Crystal; Symmetry; System; Functional; Remark; Result; lab value
monoclinic KLiMnO2; #12; spins ferromagnetic; DFT-PBEsol; -; E_f -1.5 eV/atom; -
Y3PdZn2Al3; P-62m; -; SevenNet-l3i5 (machine-learned potential); -; E_f -0.6 eV/atom; -
monoclinic Ge3Mo2Si3Ti; #5; -1.2% uniaxial strain along [010]; DFT-r2SCAN; -; calculated VBM–CBM gap 0.0 eV; -
In5P2As2Sb; R3m; -; DFT (LDA); -; cell volume per atom 28 A^3/atom; -
rhombohedral B6Ru12Y; #166; -; MACE-MPA-0 (machine-learned potential); -; softest optical mode frequency at q = 0 (negative if unstable) 72.16 cm⁻¹; -
tetragonal AgGdOSe; #129; -; DFT-PBEsol; -; "unit cell dimension a 3.945 Å; lattice parameter c 9.186 Å; density ρ 8.363 g cm⁻³; mean nearest-neighbor separation 2.506 Å"; -
W2MoSe6; P-6m2; at 2 GPa; HSE06+D3; -; effective mass of electrons 0.48 m0; -
bcc F6S; #229; -; DFT (LDA); doubtful: the pseudopotential, basis or grid may have caused an error; cell volume per atom 12 A^3/atom; F6S (C2/m): volume = 12.64 Å³/atom (diffraction)
monoclinic C14H18Ag2Cl4N2; #12; -1.5% biaxial strain in the (001) plane; r²SCAN+D3(BJ); -; cell volume per atom 11 A^3/atom; -
monoclinic BeCd3S10Zn6; #6; -; DFT-HSE06; -; mean Be-site bond distance (CN = 4) 2.187 Å; -
triclinic AuCaF5; #2; -; DFT-PBEsol; -; compression modulus 18 GPa; -
tetragonal Ag8Ni; #139; -; DFT-r2SCAN; doubtful: it includes the strain energy of another functional's geometry; E_f 0.1 eV/atom; -